Calculated properties

formula  space group  case  expt.  method  remark  result
ordered In0.6Al0.4P0.6Sb0.4  Cm  (010) surface, film 8.4 angstroms in thickness  -  vdW-DF2  -  electron affinity 4.19 eV
Zr5Pb3P  P63/mcm  neutral Zr vacancy (8-fold site), 36-atom cell  -  r2SCAN  -  density of states within about 0.4 eV of the Fermi level 0.564 states/eV per atom
Fe5Co4Ni  P4/m  -  Fe5Co4Ni (alloy, Im-3m): saturation moment per atom 2.126 μB (300 K, VSM saturation at room temperature)  r2SCAN  -  net moment 2.33 μB per atom
BaGaP2O8  C2/m  S at the P position, substituted fraction x = 1/8  -  HSE06  doubtful: it includes the strain energy of another functional's geometry  substitution energy 0.49 eV